Calculations on HfO<sub>6</sub>Pb<sub>2</sub>Sn in Fm-3m, No. 225 with DFT-PBEsol yield a volume of 13.7 Å³ per atom.

Calculations on FeNi<sub>6</sub>Pt in P4/mmm, No. 123 with DFT-PBEsol yield a volume of 11.1 Å³ per atom.

Calculations on BC8 tin with DFT-PBEsol yield a volume of 31.4 Å³ per atom. In experiments on Sn (I41/amd), the volume is 27.05 Å³/atom (diffraction).

With PET-OMat-S (machine-learned potential), we obtain for Mn<sub>2</sub>Ni<sub>5</sub>Pt in Cmmm, No. 65 ([100] axis strained uniaxially by -1%) a volume of 11.9 Å³ per atom.

Calculations on AlAs<sub>3</sub>Ga<sub>2</sub> in Imm2, No. 44 with GFN1-xTB (tight binding) yield a volume of 23.2 Å³ per atom.

With PET-OMat-S (machine-learned potential), we obtain for AlC<sub>4</sub>CrTi<sub>6</sub> in P-6m2, No. 187 a volume of 12.4 Å³ per atom.

With DFT-PBEsol, we obtain for body-centered cubic nickel a volume of 10.4 Å³ per atom. Experimentally, Ni (Fm-3m) has a volume of 10.94 Å³/atom (293 K, diffraction).

With DFT-PBEsol, we obtain for rock-salt ZrN in Fm-3m a volume of 11.8 Å³ per atom. Experiment gives ZrN (Fm-3m) a volume of 11.99 Å³/atom (diffraction).